Simulation summary

At the GGA-PBE level, α-NaOH shows a lattice constant a of 3.435 Å, a lattice constant c of 3.420 Å, a density of 1.957 g/cm³, a mean distance to the nearest neighbour of 1.425 Å and a shortest distance from Na to another atom of 2.332 Å. Measurements on it find a = 3.404 Å (alpha, orthorhombic, 300 K, Cmcm setting, synchrotron powder X-ray diffraction, on the paper's own axes) and a density of 2.03 g/cm³.
At the HSE06@PBE level, BaSrSb₄O₁₂ [P2/m] shows a theoretical band gap of 4.43 eV.
According to GGA-PBE, MgCo₂ intermetallic [P6₃/mmc] (spins ferromagnetic) has a density of states within about 0.4 eV of the Fermi level of 1.122 states/eV per atom, a spin polarisation near the Fermi level of -43.83 % and a largest spin moment on one atom of 1.236 μB.
According to GGA-PBEsol, LuNi₂Si₂ (lutetium nickel silicide) [I4/mmm] (-2% biaxial strain in the (001) plane) (remark: without LO-TO splitting) has a highest zone-center phonon of 440 cm-1.